{"formula": "Li6LaSb2As", "sg": "R3m, rhombohedral", "xc": "r2SCAN+rVV10", "V/N [Å³ per atom]": 19.5}
{"formula": "BaLa4As4S", "sg": "I4/mmm", "xc": "r2SCAN+rVV10", "V/N [Å³ per atom]": 30.1}
{"formula": "Na2CaPd2", "sg": "Immm", "xc": "DFT (r2SCAN)", "V/N [Å³ per atom]": 23.0}
{"formula": "SiO2", "sg": "Im-3m", "experiment": "SiO2 (P3221): volume 12.57 Å³/atom (diffraction)", "xc": "DFT (r2SCAN)", "V/N [Å³ per atom]": 20.1}
{"formula": "Bi16Ge3Si9O47(O2)", "sg": "P1, triclinic", "xc": "hybrid DFT (HSE06)", "V/N [Å³ per atom]": 14.9}
{"formula": "GdIn11Ge6Te35Se", "sg": "P1", "xc": "r2SCAN+rVV10", "V/N [Å³ per atom]": 36.0}
{"formula": "MgZnSiO4", "sg": "Pnma, orthorhombic", "xc": "hybrid DFT (HSE06)", "V/N [Å³ per atom]": 10.5}
{"formula": "MgInGaS4", "sg": "P4122", "xc": "DFT (r2SCAN)", "V/N [Å³ per atom]": 20.5}
{"formula": "Sm2HfN3", "sg": "C2/m, monoclinic", "xc": "DFT (r2SCAN)", "V/N [Å³ per atom]": 14.3}
{"formula": "LiZr4Zn7", "sg": "P2/m, monoclinic", "xc": "DFT (r2SCAN)", "V/N [Å³ per atom]": 16.6}
{"formula": "HfTa2Hg", "sg": "P4/nmm, tetragonal", "xc": "DFT (r2SCAN)", "V/N [Å³ per atom]": 19.7}
{"formula": "Ba4Sb2O", "sg": "Cmcm, orthorhombic", "experiment": "Ba4Sb2O (I4/mmm): volume 33.55 Å³/atom (diffraction)", "xc": "SCAN", "V/N [Å³ per atom]": 36.4}
{"formula": "Na6Ba3Zr26N39", "sg": "R3, rhombohedral", "xc": "DFT (r2SCAN)", "V/N [Å³ per atom]": 14.6}
{"formula": "Pb(CO3)2", "sg": "R-3, rhombohedral", "xc": "DFT (r2SCAN)", "V/N [Å³ per atom]": 12.6}
{"formula": "Mg2B2O5", "sg": "P21/c", "experiment": "volume 9.51 Å³/atom (293 K, diffraction)", "xc": "DFT (r2SCAN)", "V/N [Å³ per atom]": 9.5}
{"formula": "Ca9Y2O12", "sg": "C2/m, monoclinic", "xc": "hybrid DFT (HSE06)", "V/N [Å³ per atom]": 14.4}
{"formula": "CoAl2VO6", "sg": "R3, rhombohedral", "xc": "DFT (r2SCAN)", "V/N [Å³ per atom]": 9.2}
{"formula": "Pd6SiAs", "sg": "Pmc2_1, orthorhombic", "xc": "MS2", "V/N [Å³ per atom]": 14.8}
{"formula": "antimony(III) oxide", "sg": "R-3c, rhombohedral", "experiment": "Sb2O3 (Fd-3m): volume 17.10 Å³/atom (diffraction)", "xc": "DFT (r2SCAN)", "V/N [Å³ per atom]": 15.8}
{"formula": "La12BiMg3Al5Se27", "sg": "P1", "xc": "DFT (r2SCAN)", "V/N [Å³ per atom]": 26.6}
{"formula": "Si2As2H7", "sg": "P-1, triclinic", "xc": "DFT (r2SCAN)", "V/N [Å³ per atom]": 16.6}
{"formula": "Y5AgSe8", "sg": "C2/m, monoclinic", "xc": "DFT (r2SCAN)", "V/N [Å³ per atom]": 27.4}
{"formula": "Gd8RhTa7O30(O2)", "sg": "C2, monoclinic", "xc": "DFT (r2SCAN)", "V/N [Å³ per atom]": 12.6}
{"formula": "La2Zr4Ti2N9", "sg": "C2/m", "xc": "DFT (r2SCAN)", "V/N [Å³ per atom]": 13.4}
{"formula": "AgInSi2O6", "sg": "C2/c, monoclinic", "xc": "DFT (r2SCAN)", "V/N [Å³ per atom]": 11.9}
{"formula": "NaRhSn2", "sg": "I-42d, tetragonal", "xc": "DFT (r2SCAN)", "V/N [Å³ per atom]": 24.9}
{"formula": "Lu3MgAs3Te", "sg": "P-3m1, trigonal", "xc": "r2SCAN+rVV10", "V/N [Å³ per atom]": 24.7}
{"formula": "Ti3VO6", "sg": "R3, rhombohedral", "xc": "DFT (r2SCAN)", "V/N [Å³ per atom]": 10.3}
{"formula": "Zr2MoC3", "sg": "C2/m", "xc": "DFT (r2SCAN)", "V/N [Å³ per atom]": 12.0}
{"formula": "Zr3Tl2N2", "sg": "P-3m1, trigonal", "xc": "DFT (r2SCAN)", "V/N [Å³ per atom]": 17.4}
{"formula": "BaZn3Se4", "sg": "P3_121, trigonal", "xc": "r2SCAN+rVV10", "V/N [Å³ per atom]": 25.5}
{"formula": "ZrNbC2", "sg": "I41/amd", "xc": "DFT (r2SCAN)", "V/N [Å³ per atom]": 12.1}